Calculated properties

Crystal & Space group & Case & Functional & Remark & Result & experiment \\
\hline
ZrHfCN & R3m, No. 160 & - & DFT-r2SCAN & - & average DOS within approximately ±0.4 eV of the Fermi level 0.227 states/eV per atom & - \\
ordered Hf$_{0.5}$Zr$_{0.5}$H$_{2}$ & Imma, No. 74 & substitutional Nb impurity at the Zr site (site 2 of 2), site fraction 1/4 & DFT-PBE & doubtful: it includes the strain energy of another functional's geometry & substitution energy E$_{sub}$ 1.3 eV & - \\
Cu$_{2}$LaGe$_{2}$ & I4/mmm, No. 139 & substitutional Ru impurity at the Cu site, site fraction 1/10 & DFT-r2SCAN & - & average DOS within approximately ±0.4 eV of the Fermi level 0.339 states/eV per atom & - \\
Ni$_{3}$Pt(100) slab & C2/m, No. 12 & t$_{film}$ = 8.5 Å & PET-OMat-S (machine-learned potential) & - & E$_{surf}$ 1.8 J m-2 & - \\
W$_{2}$PN$_{3}$ & Cm, No. 8 & - & DFT-r2SCAN & - & compression modulus 298 GPa & - \\
MgCdCl4 & C2/m & - & DFT (LDA) & - & polycrystalline shear modulus in the Voigt-Reuss-Hill approximation 14.03 GPa; Hill-averaged Young's modulus 35.98 GPa & - \\
MoPt2-type Pt$_{2}$V(010) slab & - & t$_{film}$ = 5.7 Å & revPBE & - & work function Φ 4.5 eV & - \\
Nb$_{2}$TaC$_{3}$(001) slab & Immm, No. 71 & t$_{film}$ = 19.0 Å & DFT-PBE & - & avg. NN distance r$_{NN}$ 2.197 Å; distance between the top and bottom atomic planes of the slab 17.38 Å; shortest nearest-neighbor distance 2.089 Å & - \\
cubic boron arsenide(110) slab & - & t$_{film}$ = 15.3 Å & DFT-PBE & - & E$_{surf}$ 1.5 J m-2 & - \\
hexagonal cesium magnesium chloride(11$\bar{2}$0) slab & - & t$_{film}$ = 14.9 Å & DFT-PBEsol & doubtful: it includes the strain energy of another functional's geometry & E$_{surf}$ 0.2 J m-2 & - \\
In3GaSe3S & P3m1 & neutral In vacancy (next to 1 In and 3 Se), 32-atom cell, from the pure elements & PBEsol+D3(BJ) & doubtful: it includes the strain energy of another functional's geometry & formation enthalpy 3.0 eV & - \\
PbGeO$_{3}$ (lead metagermanate) & C2/m, No. 12 & - & DFT-PBEsol & - & min. optical phonon freq. at Γ (imag. as negative) 49.76 cm-1; relative permittivity ε$_{r}$ (electronic contribution, averaged over directions) 6.415; long-wavelength refractive index n$_{∞}$ averaged over polarisation directions 2.533 & PbGeO3 (phase not stated): refractive index = 2.042 (mean index) \\
ordered Zr$_{0.5}$Ti$_{0.5}$PCl & - & substitutional Ga impurity at the Ti site in a sheet, site fraction 1/6 & DFT-r2SCAN & doubtful & E$_{vac}$ − E$_{VBM}$ 6.4 eV & - \\
BiLaSr & I4/mmm, No. 139 & - & DFT-PBE & - & enthalpy of formation -0.8 eV/atom & - \\
Zr$_{6}$CN$_{5}$ & P2/m, No. 10 & neutral Zr vacancy (site 2 of 4), calculated in a cell of 24 atoms & DFT-PBE & - & average DOS within approximately ±0.4 eV of the Fermi level 0.243 states/eV per atom & - \\
LaYO$_{3}$ (lanthanum yttrium oxide) & C2/m, No. 12 & (010)-oriented surface, t$_{film}$ = 3.8 Å & DFT-PBEsol & - & E$_{surf}$ 1.0 J m-2 & - \\
Ti3CN2 & P-3m1 & - & PET-OMAD-S (machine-learned potential) & - & C$_{44}$ 199.0 GPa & - \\
WIn$_{6}$O$_{12}$ & R$\bar{3}$, No. 148 & - & HSE06@PBE & - & calculated electronic band gap 3.3 eV & - \\
stannite-type CZTSe & - & - & vdW-DF-cx & - & calculated largest eigenvalue gap in the neighborhood of the Fermi level 0.679 eV; calculated energy of the lowest unoccupied state relative to the highest occupied state 0.000 eV & Cu2ZnSnSe4 (kesterite): band gap = 1.0 eV (direct) \\
MnKP(100) slab & P4/nmm, No. 129 & t$_{film}$ = 9.5 Å & DFT-PBE & not the ground state & E$_{surf}$ 0.6 J m-2 & - \\
HfS2 & P63/mmc & sheet, 4 layers & rev-vdW-DF2 & - & E$_{vac}$ − E$_{VBM}$ 6.5 eV & - \\
bcc gold(111) slab & - & t$_{film}$ = 5.6 Å & DFT-PBEsol & - & work function Φ 5.4 eV & Au (Fm-3m): work function = 5.5 eV ((111) face, two-photon photoemission) \\
C (carbon) & R$\bar{3}$m, No. 166 & 2D sheet, 4-layer-thick film & DFT (LDA) & doubtful & work function Φ 4.5 eV & C (P63/mmc): work function = 4.8 eV (film, 7 layers, Kelvin probe force microscopy in ultra-high vacuum) \\
Ge$_{3}$N$_{4}$ (germanium nitride) & I$\bar{4}$3d, No. 220 & neutral N vacancy, calculated in a cell of 28 atoms & DFT-PBE & - & highest spin moment of any atom 0.105 μB & - \\
K4ZnP2 (11-20) & R-3m & slab thickness = 11.3 Å & DFT (LDA) & doubtful: it includes the strain energy of another functional's geometry & E$_{surf}$ 0.3 J m-2 & - \\
bcc indium(001) slab & - & t$_{film}$ = 5.7 Å & DFT-PBE & - & work function Φ 4.0 eV & In (phase not stated): work function = 4.12 eV (polycrystal or average over low-index faces) \\
ordered Zr$_{0.5}$Ti$_{0.5}$O$_{2}$(100) slab & Pmma, No. 51 & t$_{film}$ = 9.7 Å & DFT-r2SCAN & - & calculated electronic band gap 2.6 eV & bulk Zr0.5Ti0.5O2 (alloy, Pbcn): band gap = 3.65 eV (diffuse reflectance at room temperature) \\
Ru2FePb & Fm-3m & - & PET-OMat-S (machine-learned potential) & - & V/N 16 Å³/atom & - \\
nantokite (copper(I) chloride) & - & (110)-oriented surface, t$_{film}$ = 11.2 Å & DFT-PBEsol & - & E$_{vac}$ − E$_{VBM}$ 5.4 eV & - \\
CdI2-type MgI2 & P-3m1 & sheet, 1 layer & MACE-MPA-0+D3(BJ) (machine-learned potential) & - & cleavage energy 0.2 J m-2 & - \\
ordered Sc$_{0.5}$In$_{0.5}$N & - & (010)-oriented slab, ~8 Å slab cut parallel to {110} of the cubic parent structure, with Ga occupying the outermost Sc sites & DFT-HSE06 & doubtful: this k-mesh is coarse for a metal & work function Φ 5.1 eV & - \\
FeRuV$_{2}$ & P4/mmm, No. 123 & - & DFT-PBEsol & - & net spin moment 0.3 Bohr magnetons per atom & - \\